r²SCAN run on Co4Si3Ge5 in P-43m finished: density of states within about 0.4 eV of the Fermi level = 0.406 states/eV per atom, highest zone-centre vibration of the computed cell = 312.1 cm⁻¹, energy of mixing from CoSi2 and CoGe2 in the Fm-3m structure = 41.47 meV/atom
PET-MAD-S 1.6 (machine-learned potential) run on Rb2K2Ag2AsP in Pm finished: shear modulus (Hill average) = 11.08 GPa, Young's modulus (Hill average) = 28.56 GPa, highest zone-centre vibration of the computed cell = 286.0 cm⁻¹, energy of mixing from RbKAgP and RbKAgAs in the P21/m structure = -0.131 meV/atom, Poisson's ratio (Hill average) = 0.288, longitudinal speed of sound in a polycrystal = 3.098 km/s
DFT-LDA run on Cd2SO in Cm finished: energy of mixing from CdS and CdO in the P63mc structure = 53.52 meV/atom
r²SCAN run on Mg3CaGe8 in R-3m finished: formation energy = -0.17 eV/atom
GGA-PBEsol run on In2LuBa in P4/mmm finished: formation energy = -0.44 eV/atom
r²SCAN+SOC run on LaRbSSe in R3m (remark: doubtful: it includes the strain energy of another functional's geometry) finished: formation energy = -2.15 eV/atom
GGA-PBEsol run on Al3Ta2 in C2/m finished: density of states within about 0.2 eV of the Fermi level = 0.439 states/eV per atom, Drude plasma energy (mean over directions) = 3.943 eV, resistivity times mean free path, ρλ (mean over directions) = 16.18 10⁻¹⁶ Ω m²
optB88-vdW run on B1 YN, +3% uniaxial strain along [001] finished: energy relative to the unstrained cell = 10.74 meV/atom, uniaxial stress, positive in tension = 7.567 GPa
r²SCANh run on Ga3P2As in C222 finished: volume = 20.9 Å³/atom
DFT-LDA run on Bi2Al3SbO6 in C2/m finished: formation energy = -2.26 eV/atom
r²SCAN run on CdSe in Cmc2_1 finished: volume = 28.9 Å³/atom [expt.: CdSe (P63mc): volume = 28.05 Å³/atom (diffraction)]
MACE-MPA-0 (machine-learned potential) run on MgNi2FeN in P4/mmm finished: volume = 11.3 Å³/atom
r²SCAN run on PbAg2SeTe2 in Cmc2_1 finished: volume = 32.7 Å³/atom
GGA-PBEsol run on Cs2CaCd2Se4 in C2/m, -3% biaxial strain in the (010) plane, other dimensions held (remark: without LO-TO splitting) finished: highest zone-center phonon = 221 cm-1
MACE-MPA-0+D3(BJ) (machine-learned potential) run on SiSbSe3 in R-3 finished: shear modulus (Hill average) = 10.54 GPa, Young's modulus (Hill average) = 27.25 GPa, elastic constant C11 = 56.32 GPa, elastic constant C12 = 20.65 GPa, elastic constant C13 = 6.89 GPa, elastic constant C33 = 30.07 GPa
r²SCAN run on CrNiCuS4 in I222 finished: calculated band gap = 0.00 eV
HSE06@PBE run on Zn3Se2Te in I-4m2 finished: calculated band gap = 1.99 eV
r²SCAN+rVV10 run on VHf2S2Se4 in C2, on the lattice of SnHf2S2Se4 (remark: without LO-TO splitting) finished: highest zone-center phonon = 302 cm-1
DFT-LDA run on Al3La in R-3m finished: density of states within about 0.4 eV of the Fermi level = 0.404 states/eV per atom
MACE-MPA-0 (machine-learned potential) run on Nb2FePb3O9 in P-3m1 finished: volume = 13.9 Å³/atom
GGA-PBEsol run on rock-salt PbSe in Fm-3m finished: bulk modulus = 54 GPa [expt.: bulk modulus = 54.1 GPa (298 K)]
GGA-PBEsol run on CsRbLi3Br5 in Cm finished: formation energy = -1.75 eV/atom
vdW-DF3-opt2 run on Ga2Al2P3Sb in Cmm2 finished: hole mass (harmonic mean over directions) = 0.206 m_e
r²SCAN run on Ta2Ti2CrVC6 in C2 (remark: doubtful) finished: mean distance from V to its 6 nearest neighbours = 2.153 Å, mean distance from Cr to its 6 nearest neighbours = 2.166 Å
AFQMC run on ordered Mg0.5Hg0.5S in R-3m finished: cohesive energy = 2.951 eV/atom
HSE run on Mg2Pd in P-3m1 finished: density of states within about 0.2 eV of the Fermi level = 0.320 states/eV per atom
r²SCAN run on SnTiCaBaO6 in F-43m (remark: doubtful) finished: electron effective mass = 3.25 m_e
HSE run on GeSi9C2 in Pmm2, +2.4% uniaxial strain along [100] finished: energy relative to the unstrained cell = 5.871 meV/atom, uniaxial stress, positive in tension = 4.601 GPa
r²SCAN run on NiFBr in P2_1/m finished: magnetic moment = 0.67 μB/atom
WC run on BiInCu in P6_3mc (remark: doubtful: it includes the strain energy of another functional's geometry) finished: formation energy = 0.10 eV/atom
r²SCAN run on Ti5Mn3Ge4 in C2/m (remark: doubtful) finished: density of states within about 0.4 eV of the Fermi level = 0.681 states/eV per atom, spin polarisation near the Fermi level = -8.35 %, highest zone-centre vibration of the computed cell = 325.8 cm⁻¹, largest spin moment on one atom = 3.024 μB
rVV10 run on Ti3STe5 in P3m1 finished: lowest optical phonon at the zone centre (negative if imaginary) = 20.56 cm⁻¹